Computed values

Compound & Symmetry & System & Method & Remark & Result & measured \\
\hline
Ti4RuFe3 & I4/mmm & biaxially strained by -2.25% in the (001) plane & vdW-DF3-opt1 & - & density of states within about 0.4 eV of the Fermi energy 0.475 states/eV per atom; strain energy per atom 19.17 meV atom⁻¹; mean in-plane stress (negative in compression) -10.92 GPa & - \\
C2Cl4N3P & Cmcm & - & DFT (LDA) & doubtful & me* 5.04 m_e & - \\
Si2GeSn & Pmm2 & +4.5% biaxial strain in the (001) plane, other dimensions held & DFT-r2SCAN & - & lowest zone-centre optic mode frequency (negative when imaginary) 91.89 cm-1 & - \\
Ca4NiSe5 & R-3m & - & DFT-PBEsol & - & average volume per atom 23.0 Å3/atom & - \\
PbSnS2 & Amm2 & +2% biaxial strain in the (001) plane & optB88-vdW & doubtful: the k-points may have missed a band edge, or a crossing of bands & me* 0.22 m_e & - \\
Sn4Ge3Si3 & Imm2 & biaxially strained by -1.5% in the (001) plane & GFN1-xTB (tight binding) & - & average volume per atom 26.4 Å3/atom & - \\
C5H8Te3 & C2/c & at 2 GPa & HISS+SOC & - & calculated electronic band gap 1.35 eV & - \\
Ni5AgCu4Al2 & Cm & - & DFT-HSE06 & - & average volume per atom 11.9 Å3/atom & - \\
BaCu3O4 & Cmmm & -2.25% uniaxial strain along [100] & DFT-PBEsol & - & average volume per atom 14.6 Å3/atom & unstrained BaCu3O4 (Cmmm): volume 14.97 Å³/atom (diffraction) \\
Mn6NiBi2 & P-62m & - & rev-vdW-DF2 & - & density of states within about 0.2 eV of the Fermi energy 0.574 states/eV per atom; maximum local spin moment 3.614 Bohr magnetons & - \\
MnPd & P4/mmm & - & WC & not the ground state & mean Fermi velocity ⟨vF⟩ 6.127 10⁵ m/s; spin polarization near EF -35.76 %; maximum local spin moment 3.904 Bohr magnetons & MnPd (CuAuI type, P4/mmm): ordered moment 4.4 μB (for Mn, 298 K, neutron diffraction) \\
Cu2SiSe3 & Cc & - & PET-OMat-S (machine-learned potential) & - & average volume per atom 21.3 Å3/atom & - \\
silicon carbide (SiC) & P3m1 & - & B1WC & - & calculated minimum direct energy gap 3.905 eV; median energy of optical excitations 8.654 eV & SiC (cubic, F-43m): smallest direct gap 6.0 eV (300 K) \\
Pd5PtC2 & C2 & - & r2SCAN+rVV10 & - & density of states within about 0.2 eV of the Fermi energy 0.418 states/eV per atom & - \\
Sr2CuPAs & Cmc21 & - & DFT-r2SCAN & without LO-TO splitting & highest Γ-point phonon frequency 330 cm-1 & - \\
SrCaO2 & R-3m & biaxially strained by +1% in the (0001) plane & PET-OMat-S+D3(BJ) (machine-learned potential) & - & average volume per atom 15.6 Å3/atom & - \\
MnHg3Se4 & P-43m & +1% biaxial strain in the (111) plane & DFT-PBEsol & - & density of states within about 0.2 eV of the Fermi energy 0.064 states/eV per atom; spin polarization near EF 63.76 %; maximum local spin moment 4.151 Bohr magnetons; magnetocrystalline anisotropy energy E_MCA (positive favors an easy axis) 0.000 meV atom⁻¹; E_MCA/V (easy axis positive) -0.002 MJ/m³; strain energy per atom 1.307 meV atom⁻¹ & - \\
InGa3Al2N6 & C222 & biaxially strained by -2% in the (001) plane & DFT-PBEsol & without LO-TO splitting & highest Γ-point phonon frequency 721 cm-1 & - \\
Mg2In3MnS8 & R-3m & - & DFT-PBEsol & - & reflectance at 589 nm 24.19 %; refractive index n (λ = 589 nm) 2.819; absorption index k at 589 nm 0.537; refractive index n (λ = 193 nm) 2.095; absorption index k at 193 nm 1.900 & - \\
CuSiS2Se & C2/m & - & r2SCAN+rVV10 & - & average volume per atom 20.6 Å3/atom & - \\
RbIrS2 & P-3m1 & - & r2SCAN+D3(BJ) & - & average volume per atom 21.1 Å3/atom & - \\
ramsdellite TiO2 & Pnma & +2.4% uniaxial strain along [001], other dimensions held & GFN1-xTB (tight binding) & - & calculated electronic band gap 1.99 eV & unstrained TiO2 (phase not stated): band gap 3.0 eV (298 K) \\
Cs2TiBr4I2 & C2/m & cell parameters taken from Rb2TiBr4I2 & DFT-r2SCAN & - & mean NN distance 2.860 Å; average distance from the Cs site to its 12 nearest neighbors 3.863 Å & - \\
3R-WS2 & R3m & - & TASK & - & calculated electronic band gap 1.49 eV & optical gap 2.07 eV (3R) \\
Na2BaBe2F8 & R-3m & cell parameters taken from Na2SrBe2F8 & DFT-PBEsol & doubtful & direction-averaged hole mass mh (harmonic mean) 3.532 m_e & - \\
BaSr3Zr4O12 & Amm2 & - & DFT-PBEsol & - & average volume per atom 13.9 Å3/atom & - \\
NpAlGa & P6/mmm & biaxially strained by +2.4% in the (0001) plane & DFT-PBEsol & - & average volume per atom 18.5 Å3/atom & - \\
Hg3Pb4S3Se4 & R3m & - & DFT (LDA) & - & calculated electronic band gap 0.00 eV & - \\
Ba2TiSnO6 & P4/mmm & +1.8% shear strain between [001] and [110] & PBEsol+U & doubtful & direction-averaged hole mass mh (harmonic mean) 1.096 m_e & - \\
CdSbAs & P3m1 & - & DFT-HSE06 & doubtful & mean Fermi velocity ⟨vF⟩ 9.726 10⁵ m/s & - \\
BaLa2CuS5 & I4/mcm & - & PET-OMat-S (machine-learned potential) & - & polycrystalline shear modulus in the Voigt-Reuss-Hill approximation 26.42 GPa; Hill Young's modulus EH 68.79 GPa; stiffness matrix element C11 90.86 GPa; stiffness matrix element C12 47.11 GPa; stiffness matrix element C13 37.72 GPa; stiffness matrix element C33 94.07 GPa & - \\
Cu2Ge3 & P63/mmc & cell parameters taken from Au2Ge3 & PET-OMAD-S (machine-learned potential) & - & stiffness matrix element C44 5.28 GPa; Voigt-Reuss-Hill Poisson ratio ν_VRH 0.330; longitudinal wave speed cL in a polycrystal 2.862 km/s; transverse elastic wave velocity in the polycrystal 1.443 km/s; Debye temperature ΘD from the average sound velocity 178.7 K & - \\